huanzalaite (magnesium tungsten oxide) was studied in r2SCAN+U, where its B0 equals 150 GPa. When it is measured, the bulk modulus is 144 GPa (single crystal, high-pressure single-crystal diffraction of Macavei and Schulz). B2CoNb2 (space group #127) was studied in r2SCAN, where its B0 equals 255 GPa. Within r2SCAN, BNb2Ti (space group #63) is found to have a B0 of 183 GPa. CaOs6Pt2Sb24Sr (space group #148) was studied in r2SCAN, where its B0 equals 106 GPa. Within r2SCAN, LuAlO3 (space group P63cm) is found to have a B0 of 192 GPa. Within r2SCAN+rVV10, Ga2Se2Te2Zn (space group #5) is found to have a B0 of 42 GPa. Within r2SCAN+rVV10, AlInMgS4 (space group #74) is found to have a B0 of 81 GPa. Within r2SCAN, Cs3GaOS2 (space group P21/c) is found to have a B0 of 21 GPa. Within r2SCAN, RbTaN2 (space group Pna21) is found to have a B0 of 54 GPa. Within r2SCAN, CuGe2O5 (space group #51) is found to have a B0 of 48 GPa. Au3Bi4La3 (space group #220) was studied in r2SCAN+rVV10, where its B0 equals 74 GPa. Within r2SCAN, Ge3Si (space group #156) is found to have a B0 of 78 GPa. Within r2SCAN, BiHfIr2SnTa (space group #115) is found to have a B0 of 173 GPa. Mg2Ti6Zn (space group #139) was studied in LDA, where its B0 equals 91 GPa. BaCu2KSb2 (space group #99) was studied in r2SCAN+rVV10, where its B0 equals 38 GPa. Ni4O17Pr8 (space group #5) was studied in r2SCAN, where its B0 equals 166 GPa. Mg4S5V (space group #87) was studied in r2SCAN+rVV10, where its B0 equals 85 GPa. IrLa2Te (space group #166) was studied in r2SCAN, where its B0 equals 67 GPa. Cu2MgO4 (space group #10) was studied in r2SCAN+U, where its B0 equals 54 GPa. In4SbTe3 (space group #221) was studied in r2SCAN+rVV10, where its B0 equals 53 GPa. Within r2SCAN+rVV10, O24RhTa9 (space group #1) is found to have a B0 of 172 GPa. MgTi2C (space group P63/mmc) was studied in PBEsol, where its B0 equals 102 GPa. Within r2SCAN, CaCu2Si2 (space group I4/mmm) is found to have a B0 of 101 GPa. Measurements on it find a bulk modulus of 93 GPa. Within r2SCAN, Ba5CsNb2O18Ta4 (space group #187) is found to have a B0 of 158 GPa. Within r2SCAN, NiO36Sr18Ti8 (space group #69) is found to have a B0 of 138 GPa. Within r2SCAN, Cu4LaP3 (space group #129) is found to have a B0 of 115 GPa. LiTiWCo2As3 (space group P3m1) was studied in r2SCAN, where its B0 equals 87 GPa. Within r2SCAN, Au4Ca3 (space group #148) is found to have a B0 of 58 GPa. Hf8Li3MgN16Zr4 (space group #42) was studied in r2SCAN, where its B0 equals 226 GPa. Ti7NbN8SBr7 (space group P4mm) was studied in r2SCAN, where its B0 equals 28 GPa. CaGaN (space group P4/nmm) was studied in r2SCAN, where its B0 equals 84 GPa. Within r2SCAN, YAlO3 (space group Pnma) is found to have a B0 of 210 GPa. In experiments on it, the bulk modulus is 192 GPa (isothermal equation of state from diffraction to 8.8 GPa).